Simulation summary

double perovskite Ba<sub>2</sub>InO<sub>6</sub>Ta / PBEsol / ε<sub>s</sub>: 31.2 [experiment: static permittivity = 37.2 (ceramic, microwave frequency)]
ZnAl2Te4 (P-42m) / PBEsol (remark: without LO-TO splitting) / highest Γ-point phonon frequency: 352 1/cm
ScAlN2 (P3m1), -2.4% biaxial strain in the (0001) plane, other dimensions held / RS-DDH / theoretical minimum vertical band gap: 4.351 eV
CsKSe (F-43m) / r2SCAN+D3(BJ) / volume: 43.5 Å³ per atom
ordered Cd<sub>0.5</sub>Zn<sub>0.5</sub>Se (R3m), under biaxial strain of -1% in the (0001) plane / HSE06 / theoretical minimum vertical band gap: 1.685 eV / E(ε) − E(0): 1.887 meV atom⁻¹ / mean in-plane stress σ<sub>∥</sub> (positive = tensile): -1.022 GPa [experiment: unstrained Cd0.5Zn0.5Se (alloy, F-43m): band gap = 2.1 eV (experimental value quoted from Adachi's 2009 compilation)]
AgMgSn<sub>2</sub>Sr (I-4m2), uniaxial [001] strain of -3% / r2SCAN+D3(BJ)+SOC / volume: 25.7 Å³ per atom
AlGaO<sub>3</sub>SZn (P1) / HSE06 / volume: 14.3 Å³ per atom
ordered Si<sub>0.5</sub>Ge<sub>0.3</sub>Sn<sub>0.2</sub> (R3m) / LDA / formation energy: 0.09 eV/atom
LuSc3In4 (I4/mmm) / HSE06 / compression modulus: 70 GPa
Br<sub>3</sub>Cu<sub>2</sub>HgI (P1) / B1WC / theoretical band gap E<sub>g</sub>: 1.61 eV
Al2SnTe (I-42d) / r²SCAN / formation energy: -0.16 eV/atom
GeSi6C (P3m1) / r²SCAN (remark: without LO-TO splitting) / highest Γ-point phonon frequency: 645 1/cm